Simulation summary

- α-AgGaO2 in R-3m, +2% uniaxial strain along [11-20], other dimensions held: HSE06 calculated smallest direct gap 3.365 eV, energy relative to the unstrained cell 3.581 meV/atom, uniaxial stress, positive in tension 4.634 GPa; vs measured: unstrained AgGaO2 (Pna21): band gap 2.2 eV (powder)